First-principles data

r2SCAN+rVV10 run on ScIr₂In in Fm3̄m finished: V/N = 16.5 Å³/atom
PBEsol run on LiVPd2 in P4/mmm finished: V/N = 13.4 Å³/atom
PET-OMat-S (machine-learned potential) run on GaAl₂Sb₃ in I4̄m2, pressure: 0.5 GPa finished: V/N = 29.9 Å³/atom
r²SCAN run on RhNiP in P4/nmm finished: V/N = 11.8 Å³/atom
SCAN+rVV10 run on Ga₅AlP₄Sb₂ in Pmm2 finished: V/N = 22.6 Å³/atom
PBEsol run on Mg₂Pb₃S₃Se₂ in R3̄m, biaxial ε∥ = -2%, (101̄0) plane finished: V/N = 23.0 Å³/atom
PET-OMAD-S+D3(BJ) (machine-learned potential) run on NaSbTe₂ in R3̄m finished: V/N = 29.0 Å³/atom
optB88-vdW run on ScInS3 in P21/m finished: V/N = 24.5 Å³/atom
optB86b-vdW run on Ir₂GeSb in Pmc2₁ finished: V/N = 17.6 Å³/atom
optB86b-vdW run on VMnAl₂ in F4̄3m, -3% strain applied along the [110] axis finished: V/N = 12.7 Å³/atom
SG4 run on B2 CoGa in Pm3̄m finished: V/N = 11.5 Å³/atom; vs measured: volume = 11.92 Å³/atom (diffraction)
PBEsol run on InGaAl2N3As in Pm finished: V/N = 14.2 Å³/atom
PBEsol+D3 run on gamma-indium monoselenide in R3m, +3% strain applied along the [11̄00] axis finished: V/N = 28.8 Å³/atom
PET-MAD-S 1.6 (machine-learned potential) run on WZnAl2 in I-4m2, at 5 GPa finished: V/N = 14.1 Å³/atom
PBEsol run on W₅Ti₃ in P4̄m2 finished: V/N = 15.8 Å³/atom
vdW-DF2 run on SrWS₄ in I4₁/a finished: V/N = 28.2 Å³/atom
EAM (force field) run on Zr₃TaNi₂ in Fmm2 finished: V/N = 17.1 Å³/atom
r2SCAN+D3(BJ) run on Mg₂Ga₂S₂Se₃ in P3̄m1 finished: V/N = 21.9 Å³/atom
r²SCAN run on Sr₄BeCdP₂As₂ in Pm finished: V/N = 28.1 Å³/atom
PET-MAD-S 1.6 (machine-learned potential) run on Li₂ThGeS₄ in P2/m finished: V/N = 20.7 Å³/atom
PBEsol run on AlB₃N₃P in R3m finished: V/N = 8.5 Å³/atom
TM run on TaRuFe₄ in F4̄3m finished: V/N = 12.3 Å³/atom
PBEsol run on Pb3Sn2SeTe4 in I4mm, +1.2% uniaxial strain along [100] finished: V/N = 31.6 Å³/atom
PBEsol run on IrRhCdGa in F4̄3m finished: V/N = 14.8 Å³/atom
AM05 run on TiTa₂ in I4/mmm finished: V/N = 17.2 Å³/atom
HSE06 run on TaPt₂ in Immm finished: V/N = 15.7 Å³/atom; vs measured: TaPt2 (Cmcm): volume = 15.90 Å³/atom (diffraction)
PBEsol run on K₂ScSbTeS₃ in Pm finished: V/N = 26.2 Å³/atom
HSE06 run on MgTiF₆ (magnesium hexafluorotitanate) in R3̄ (remark: doubtful) finished: V/N = 14.3 Å³/atom
MS0 run on Ag₂PbCl₄ in C2/m finished: V/N = 28.2 Å³/atom
r²SCAN run on In₂AlGaN₃As in Cm finished: V/N = 15.8 Å³/atom
PET-OMat-S (machine-learned potential) run on Cs2TeCl4I2 in I4/mmm, at 1.5 GPa finished: V/N = 35.5 Å³/atom
PET-MAD-S 1.6 (machine-learned potential) run on Ta₂W₃Ti₂ in R3̄m finished: V/N = 16.6 Å³/atom